Simulation summary

With TM, we obtain for WMoRuRh (P4mm) (1 + 1 superlattice) a calculated band-gap energy of 0.00 eV.
With PET-MAD-S 1.6 (machine-learned potential), we obtain for La2Y2GePTe2 (Cmmm) (3 + 3 superlattice) a formation energy per atom of -1.53 eV atom⁻¹.
Calculations on Ge2 N1 Zr6 (P-31m) with PBEsol yield a DOS within ~0.4 eV of E_F of 0.848 states/eV per atom.
With HSE06, we obtain for Ga1 Ru1 Sc1 (Imma) an atomic volume of 16.4 Å^3/atom.
With HISS+SOC, we obtain for Ge1 Ir1 (Pnma) a DOS within ~0.4 eV of E_F of 0.396 states/eV per atom.
With PET-OMat-S (machine-learned potential), we obtain for Al2 Te3 (I4_1md) an atomic volume of 36.9 Å^3/atom.
Calculations on B3 Cr1 Mo1 (Amm2) (1/1 SL) with r2SCAN yield a DOS within ~0.4 eV of E_F of 0.402 states/eV per atom, a spin polarisation near the Fermi level of 24.18 % and a maximum site-projected spin moment of 2.138 μB.
Calculations on Zr8FeNiCo2 (P4212) (2 + 2 superlattice) with r2SCAN yield an atomic volume of 18.4 Å^3/atom.
With r2SCAN, we obtain for C1 Cr2 (I4/mcm) a formation energy per atom of 0.19 eV atom⁻¹.
With r2SCAN+D3(BJ), we obtain for Lu1 S8 Ta2 Y1 (P2/m) (1/1 SL) an effective mass of electrons of 0.40 m₀.
With PET-OMat-S (machine-learned potential), we obtain for MnCoPtAl (F-43m) a formation energy per atom of -0.56 eV atom⁻¹.
With MACE-MPA-0 (machine-learned potential), we obtain for Mg1 Pt2 Ta1 (P4/mmm) a formation energy per atom of -0.77 eV atom⁻¹.
With TASK, we obtain for scheelite-type HfGeO4 an effective mass of electrons of 0.79 m₀.
With PBEsol, we obtain for Cd3MgSe2S2 (R3m) (2 + 2 superlattice) a formation energy per atom of -0.76 eV atom⁻¹.
Calculations on antifluorite Mg2C with HSE06 yield a strong-absorption onset (α = 10 μm⁻¹) of 3.066 eV, a power reflection coefficient at 589 nm of 23.86 %, a n(589 nm) of 2.910, a k (589 nm) of 0.001, a n(193 nm) of 2.092 and a k (193 nm) of 1.391.
Calculations on Bi1 Cs2 Pd1 Sb1 (C2/m) (2/2 SL) with SG4 yield a directionally averaged hole effective mass (harmonic mean) of 0.954 m₀.
With BEEF-vdW, we obtain for Mn (Im-3m) an atomic volume of 10.8 Å^3/atom. As measured, Mn (I-43m) has a volume of 12.21 Å³/atom (298 K, diffraction).
Calculations on Zr2Fe (I4/mmm) with LDA yield an atomic volume of 16.9 Å^3/atom. In the lab, Zr2Fe (I4/mcm) shows a volume of 19.01 Å³/atom (diffraction).
Calculations on Co4 Fe1 Nb1 (F-43m) with PBEsol yield a lattice constant a of 6.533 Å, a theoretical density of 9.159 g/cc, an avg. NN distance r_NN of 2.434 Å and a mean bond length at the Nb site for 16-fold coordination of 2.740 Å.
With PBEsol, we obtain for As1 Ga6 N3 P2 (Pm) an atomic volume of 15.6 Å^3/atom.
With PBEsol+DMFT, we obtain for Co1 Fe1 Ge1 Ru1 (P3m1) (3/3 SL) a maximum PM-phase persistent d-shell moment of 2.726 μB and a maximum equal-time d-shell moment of 2.905 μB.
With HSEsol, we obtain for C1 La2 Mg1 N1 (Cmmm) (1/1 SL) a DOS within ~0.4 eV of E_F of 0.341 states/eV per atom.
Calculations on powellite (CaMoO4) with r2SCAN yield a lattice constant a of 5.236 Å, a lattice parameter c of 11.39 Å, a theoretical density of 4.253 g/cc, an avg. NN distance r_NN of 1.891 Å and a mean bond length at the Mo site for 4-fold coordination of 1.780 Å. In the lab, it shows a = 5.23, c = 11.44 Å and a density of 4.23 g/cm³ (powellite).
With LDA, we obtain for Ir1 Mg1 Ti1 Zn1 (F-43m) a Poisson's ratio (Hill) of 0.350, a longitudinal acoustic velocity (polycrystalline average) of 4.916 km s⁻¹, a shear sound speed (polycrystalline) of 2.359 km s⁻¹ and a θ_D^el of 324.2 K.
With PBEsol, we obtain for C1 Ga1 Ti1 Zr1 (Pm) (2/2 SL) a DOS within ~0.4 eV of E_F of 0.470 states/eV per atom.
Calculations on D019 Ti3Sn with optB88-vdW (remark: doubtful: it includes the strain energy of another functional's geometry) yield a formation energy per atom of -0.26 eV atom⁻¹.
With PET-OMat-S (machine-learned potential), we obtain for CoAlSi (P4/nmm) a formation energy per atom of -0.48 eV atom⁻¹.
With HSE06, we obtain for OsRuN4 (P2/m) (1 + 1 superlattice) a B_0 of 369 GPa.
With PBEsol, we obtain for V2Ru2CoNiPt2 (Pmmm) (2 + 2 superlattice) a DOS within ~0.4 eV of E_F of 0.897 states/eV per atom.
Calculations on Ba1 Fe1 O6 Ru1 Sr1 (F-43m) (1/1 SL) with LDA (remark: not the ground state; doubtful: it includes the strain energy of another functional's geometry) yield a formation energy per atom of -2.35 eV atom⁻¹.
With PET-OMat-S (machine-learned potential), we obtain for Al2 B1 C1 Zr6 (R-3m) (2/2 SL) a B_0 of 124 GPa.
Calculations on Ba1 Co2 Fe2 P4 Sr1 (C222) (1/1 SL) with HSE06 yield a DOS within ~0.4 eV of E_F of 0.260 states/eV per atom.